Calculated properties

Formula; Space group; Case; Method; Remark; Highest zone-center phonon [cm-1]; lab value
VCr2; C2/m; -; r2SCAN meta-GGA; without LO-TO splitting; 340; -
MgScAu2; P63/mmc; -; PET-MAD-S 1.6 (machine-learned potential); without LO-TO splitting; 283; -
ScZrInGa; P4mm; -; SevenNet-l3i5 (machine-learned potential); "doubtful: it relaxed to a cell whose proportions differ from the given one's by over 8%; without LO-TO splitting"; 190; -
Cs3Rb2CuSb2; R-3m; +3% shear strain between [0001] and [11-20]; DFT (PBEsol); without LO-TO splitting; 235; -
silver indium selenide (AgInSe2); R-3m; -0.75% equibiaxial strain in (11-20); MACE-MPA-0 (machine-learned potential); without LO-TO splitting; 145; unstrained AgInSe2 (I-42d): highest zone-centre phonon = 219 cm⁻¹ (single crystal, polarised far-infrared reflectivity at room temperature)
magnesium orthostannate (Mg2SnO4); Pbam; -; r2SCAN meta-GGA; without LO-TO splitting; 707; -
chalcopyrite zinc silicon nitride; -; (001) plane strained biaxially by +2.4%, remaining dimensions unchanged; DFT (PBEsol); without LO-TO splitting; 833; -
CoC2N2S2; C2/m; -; r2SCAN+rVV10; without LO-TO splitting; 2172; -
HfTaGe4; C2/m; -; r2SCAN meta-GGA; without LO-TO splitting; 196; -
BaSrAuAs; F-43m; -; MACE-MPA-0 (machine-learned potential); without LO-TO splitting; 106; -
paramontroseite VO2; Pnma; -2.4% biaxial strain in the (010) plane; r2SCAN meta-GGA; without LO-TO splitting; 643; unstrained VO2 (low-temperature phase, P21/c): highest zone-centre phonon = 710 cm⁻¹ (infrared-active, E perpendicular to a_m, infrared spectroscopy)
LaScCu2Ga2; P-3m1; at p = 3 GPa; DFT (PBEsol); without LO-TO splitting; 245; -